CdPd3S4 in P42/m / r²SCAN+rVV10 / theoretical E_gap: 0.0 eV
Gd3Pd6Al2 in Im-3m / r2SCAN (remark: another defect is cheaper) / ΔE for the lowest-energy site swap of two unlike atoms: 1.20 eV
κ-gallium(III) oxide / r2SCAN / modulus of elasticity in shear: 77 GPa / modulus of elasticity: 205 GPa [expt.: Ga2O3 (Pna21): Young's modulus = 256.1 GPa (film, (001) face, nanoindentation); Ga2O3 (β, C2/m): shear modulus = 88 GPa (single crystal)]
Fe8Co in R-3 / r2SCAN / compression modulus: 180 GPa
Ti3N in R-3c / r2SCAN / net spin moment: 0.0 μB/atom
Fe8Ni in R-3 / r2SCAN / largest local moment: 2.84 μB / magnetization: 2.49 T / Fermi-level spin polarization magnitude: 46 % / energy of the lowest non-ferromagnetic order relative to the ferromagnetic state: 265 meV per magnetic atom
Ti2NbO6 in P-31m, double counting: following, kelvin: 600 / r²SCAN+DMFT at 600 K / percentage of magnetic-ion-derived states at the poorer edge of the DMFT gap Eg, reported as 0 if Eg is zero or set by a wide band: 0.00 %
HfTaC2 in R-3m, pH: 7 / a Pourbaix diagram (r²SCAN, with tabulated energies of ions and oxides) / Gibbs free energy relative to the stable Pourbaix phases at 0 V and pH 7: 1.86 eV per atom / fraction of non-O, non-H atoms dissolved or released as gas at pH 7 and 0 V: 50 % / V(O-containing solid products)/V(parent) at pH 7, E = 0 V: 1.6
SrAgP in P63/mmc / an optimally tuned hybrid with spin-orbit coupling / theoretical E_gap: 0.8 eV
Ca2Ga2Se5 in P-3m1 / r²SCAN+rVV10 / ΔEf: -1.4 eV per atom
HgGeB4C16N16 in P-3m1 / HSE06+D3 / ΔEf: 0.4 eV per atom
CaO3 in Aea2, P substituting for O / r²SCAN, against HSE06's band edges / acceptor ionization energy: 1.63 eV / depth ΔE of the deepest defect level from the closer of Ec and Ev: 1.63 eV
ScCu4Al(221) surface in Cmmm / r2SCAN / workfunction: 4.1 eV
ordered Sn0.5Ge0.25Si0.25 in I-42d, H interstitial defect / r2SCAN / relaxation volume of one H interstitial: 3.5 Å3 / difference in total cell magnetic moment (with minus without one interstitial H atom): 0.00 μB
strontium peroxide(100) surface in I4/mmm / r2SCAN / molecular CH4 adsorption energy (DFT, r2SCAN): -0.26 eV
Zr2TaC3 in I4/mmm, N at infinite dilution / PBEsol / solution energy of N on the C site: -3.03 eV / heat of solution of nitrogen on the carbon sublattice at the solubility limit: 0.21 eV / ΔV per N-for-C substitution: -1.5 Å3
BiBe26Se27 in F-43m / r2SCAN / ΔEf: -0.8 eV per atom
BaRuO4 in P21/c / r2SCAN / largest local moment: 0.79 μB / magnetization: 0.00 T / energy of the lowest non-ferromagnetic order relative to the ferromagnetic state: -5 meV per magnetic atom
In2TeS2 in I41md / HSE06 / theoretical direct band gap: 2.50 eV / theoretical fundamental gap including spin–orbit effects: 2.37 eV
CuAlTe2 in I-42d / PBEsol / modulus of elasticity in shear: 26 GPa / modulus of elasticity: 67 GPa
TlGa7Al24N32 in Cm / r²SCANh / ΔEf: -1.3 eV per atom
LaPt2Si2 in P4/nmm, (103) surface / r2SCAN / surface formation energy: 1.3 J/m²
Y3BiS6(20-1) surface in P21/m / r2SCAN / surface formation energy: 0.5 J/m²
HfTi2N4 in Cmcm, interstitial Al / r2SCAN / binding energy Eb of one inserted Al atom: 1.85 eV / voltage for inserting one aluminum atom: 0.62 V / relaxation volume of one Al interstitial: 12.3 Å3 / difference in total cell magnetic moment (with minus without one interstitial Al atom): 0.00 μB